First-principles data

formula	space group	system	functional	remark	result	experiment
KAuO2	P21/c	-	GGA-PBEsol	-	isotropic aggregate V_S 1.855 km s⁻¹; θ_D from elastic constants 245.9 K	-
Al2NP	R3m	(11-20) surface, 5.2 Å film	GGA-PBEsol	-	surface energy per unit area 0.88 J m⁻²	-
TiMoS2Se2	P3m1	neutral native Mo interstitial, 24-atom cell, from the pure elements	LDA	doubtful: it includes the strain energy of another functional's geometry	formation energy E_f -0.29 eV	-
AgAuHg2Te2I2	Pmc21	-	GGA-PBEsol	-	m_e* 0.18 m0	-
ordered Hf0.5Ti0.5O2	P21	(001) surface plane, 15.1 Å film	GGA-PBEsol	-	surface energy per unit area 2.56 J m⁻²	-
zinc-blende GaSb	F-43m	(110) surface, 4.4 Å film	GGA-PBEsol	-	IP 4.74 eV	ionisation energy = 4.91 eV ((110) face)
defect chalcopyrite cadmium selenogallate	I-4	-	PET-OMAD-S (machine-learned potential)	-	isotropic shear modulus μ (Hill approximation) 19.90 GPa; VRH-averaged elastic modulus E 50.29 GPa; elastic stiffness c11 52.00 GPa; elastic stiffness c12 22.46 GPa; elastic stiffness c13 29.43 GPa; elastic stiffness c33 53.02 GPa	-
β-indium(II) selenide	-	nanosheet, 2 layers	HSEsol	-	conduction band minimum below the vacuum level 4.41 eV	InSe (layered, R3m): electron affinity = 4.45 eV (few layers)
CrTaO4 (chromium(III) tantalate)	Cmmm	substitutional Nb impurity at the Ta site, 1 in 4	GGA-PBEsol	-	electronic DOS in a window of about ±0.4 eV centered on the Fermi energy 0.161 states/eV per atom; spin polarization P close to the Fermi level 79.49 %; total magnetization of the cell 12 Bohr magnetons; largest atomic spin magnetic moment 2.731 Bohr magnetons	-
C40 chromium disilicide	-	(0001) surface plane, 12.7 Å film	PW91	doubtful: it includes the strain energy of another functional's geometry	surface energy per unit area 1.82 J m⁻²	-
ordered Ba0.5Sr0.5Cl2	P4/mmm	-	GGA-PBEsol	-	cell parameter a 5.005 Å; cell length c 7.127 Å	-
SrB6 (strontium boride)	Pm-3m	substitutional La impurity at the Sr site, 1 in 8	GGA-PBEsol	-	energy of substitution -1.03 eV	-
WGeSi	-	(010) film, about 8 Å thick ({001} on the underlying tetragonal axes)	r²SCAN	-	electronic DOS in a window of about ±0.2 eV centered on the Fermi energy 0.516 states/eV per atom	-
TiSnS3Se	P3m1	neutral antisite S on the Sn sublattice, 24-atom cell, from the pure elements	r²SCAN	doubtful: it includes the strain energy of another functional's geometry	formation energy E_f 3.09 eV	-
Ga3Al2InN6	P31m	-	r²SCAN	-	cell volume per atom 11.6 Å³ per atom	-
2H-SnS2	P-3m1	sheet, 1 layer	r²SCAN+D3(BJ)	-	IP 7.07 eV	SnS2 (P-3m1): ionisation energy = 6.44 eV (single crystal, 300 K, slight surface contamination, possible band bending, XPS)
ZnTe (zinc telluride)	-	(110) surface plane, 19.7 Å film	GGA-PBE	-	IP 5.17 eV	ionisation energy = 5.76 eV ((110) face)
HfZrO4	I41/a	(110) surface, 3.5 Å film	GGA-PBE	-	calculated bandgap 3.78 eV	-
fcc titanium	-	substitutional Sc, 1 in 27	GGA-PBE	-	energy of substitution 0.37 eV	-
Ni2AuInBi	P3m1	-	GGA-PBEsol	-	cell volume per atom 17.7 Å³ per atom	-
Hf6CN5	C2/m	(100) surface plane, 13.5 Å film	r²SCAN	-	work function φ 2.00 eV	-
diamond cubic Si	Fd-3m	(001) surface, 8.2 Å film, hydrogen-capped	r²SCAN	-	excess energy per unit surface area vs. the bulk and free H2 molecules 0.512 J m⁻²	-
GeAlAsSe	P4/mmm	-	rVV10	-	electronic DOS in a window of about ±0.2 eV centered on the Fermi energy 0.245 states/eV per atom	-
Zn2CdO3	Cmc21	(100) surface plane, 10.2 Å film	BLYP+D3(BJ)	-	IP 5.89 eV	-
Cu2InAlO4	P-3m1	neutral O vacancy (next to 1 Cu), 32-atom cell, from the pure elements	GGA-PBEsol	-	formation energy E_f 3.72 eV	-
CdInAlO4	R3m	-	PBE+D3	-	calculated widest DOS gap near the Fermi level E_F 1.081 eV; calculated HOMO-LUMO gap 1.081 eV	-
chalcopyrite silver aluminum diselenide	-	-	PBE0	-	calculated bandgap 2.67 eV	band gap = 2.7 eV (powder, diffuse reflectance)
ZnCdGeSiO6	R3	-	GGA-PBE	-	cell volume per atom 10.7 Å³ per atom	-
SnSi2	I-4m2	(100) surface plane, 4.1 Å film, hydrogen-capped	HSE06@PBE	-	calculated bandgap 2.05 eV	-
4H-Ag	P63/mmc	(0001) surface, 7.1 Å film	GGA-PBEsol	-	surface energy per unit area 0.98 J m⁻²	Ag (Fm-3m): mean surface energy = 1.14 J/m² (crystal-vapor)
HfZr3CN3	P3m1	-	r²SCAN	-	cell parameter a 3.196 Å; cell length c 11.02 Å	-
RuCoSi2	P4/mmm	(110) surface plane, 4.1 Å film	GGA-PBEsol	-	work function φ 5.06 eV	-